Computed values

According to DFT-LDA, CaCo2Si2 [I4/mmm] has a V/N of 14.2 Å³/atom.
At the r²SCAN+SOC level, Ti4ZrMo3C4 [R3m] shows a V/N of 13.3 Å³/atom.
According to rVV10, BiBr<sub>3</sub> [C2/m] ((001) plane strained biaxially by -0.5%) has a V/N of 35.3 Å³/atom. Experimentally, unstrained BiBr3 (C2/m) has a volume of 36.37 Å³/atom (diffraction).
According to HSE, Cd2SnSiAs4 [I-42m] has a V/N of 26.1 Å³/atom.